HSEsol+SOC gives Pb2Y (#63) (biaxial ε∥ = +0.75%, (100) plane) a volume of 27 Å³/atom. Experimentally, unstrained Pb2Y (Cmcm) has a volume of 27.77 Å³/atom (diffraction).
DFT (PBEsol) gives AgCu (#59) a volume of 14 Å³/atom.
HISS predicts that Cd6S3Se2Te (#156) has a volume of 28 Å³/atom.
DFT (r2SCAN) predicts that Ga2SiS (I-42d) (+2% uniaxial strain along [100]) has a volume of 22 Å³/atom.
PET-OMat-S (machine-learned potential) predicts that Ni3Al (Fm-3m) has a volume of 11 Å³/atom.
r²SCAN0 predicts that Cu2MgSeSnTe3 (#8) has a volume of 28 Å³/atom.
DFT (r2SCAN) predicts that wurtzite ZnO (P63mc) has a volume of 12 Å³/atom. As measured, it has a volume of 11.90 Å³/atom (293 K, diffraction).
PET-MAD-S 1.6 (machine-learned potential) gives SnPb2S2I2 (C2/m) a volume of 35 Å³/atom.
GFN1-xTB (tight binding) predicts that Al3AsP2 (#25) has a volume of 21 Å³/atom.
DFT (PBEsol) predicts that TaTi2Ru (P4/mmm) has a volume of 16 Å³/atom.
r²SCAN+rVV10+SOC gives O8Se3Te (#40) (uniaxial strain ∥ [010]: -3%) a volume of 15 Å³/atom.
DFT (r2SCAN) gives CGe3 (#156) a volume of 17 Å³/atom.
optB88-vdW gives Y6AlSn (P4/mmm) a volume of 27 Å³/atom.
PET-OMat-S (machine-learned potential) gives Ca2GaIn3Te8 (#6) (biaxial ε∥ = +1.2%, (010) plane) a volume of 35 Å³/atom.
DFT (PBEsol) gives Cd2HgMgSSe3 (#6) a volume of 27 Å³/atom.
hybrid DFT (HSE06) predicts that STi2 (#194) has a volume of 16 Å³/atom. When STi2 (Pnnm) is measured, the volume is 14.72 Å³/atom (diffraction).
AFQMC gives rock-salt BaO (Fm-3m) a volume of 21 Å³/atom.
DFT (r2SCAN) gives AlCs2H6Li (#164) a volume of 16 Å³/atom.
DFT (PBEsol) predicts that CdGeIn2Sr (#107) has a volume of 26 Å³/atom.
hybrid DFT (HSE06) predicts that AuNiPb2 (#164) (biaxial ε∥ = -1.2%, (10-10) plane) has a volume of 22 Å³/atom.
DFT (r2SCAN) predicts that EuNiZnAl2 (Fmm2) has a volume of 18 Å³/atom.
WC predicts that Y2SSe2 (Immm) has a volume of 27 Å³/atom.
DFT (PBEsol) predicts that AgLiSe6Sr2Y2 (#38) has a volume of 24 Å³/atom.
DFT (r2SCAN) predicts that AsPSr4 (#63) has a volume of 32 Å³/atom.